Calculated properties

Formula  Symmetry  Functional  Atomic volume [Å³ per atom]  measured
Sc4Al3GaO12  #146  DFT-PBEsol  10  -
Na4Br3Cl  #221  DFT-PBEsol  25  -
Mo3InTe3  #176  DFT-PBEsol  24  -
Ni3Au2Ag3Sn4  #10  BLYP  20  -
SrMgO4  P21/c  MACE-MPA-0 (machine-learned potential)  13  -
GeHf2SnSi2N8  #6  DFT-PBEsol  14  -
LiH2OBr  #63  PBE+D3  12  volume 12.80 Å³/atom (diffraction)
alpha-Al2O3  #167  DFT-PBEsol  9  volume 8.47 Å³/atom (diffraction)
PdAuSn8  #21  DFT-PBE  26  -
tetragonal WSi2  I4/mmm  MACE-MPA-0 (machine-learned potential)  14  volume 13.48 Å³/atom (diffraction)
TlBiTe2  #166  DFT-r2SCAN  36  -
SrZrO3  #74  DFT-PBE  14  SrZrO3 (Pnma): volume 13.79 Å³/atom (diffraction)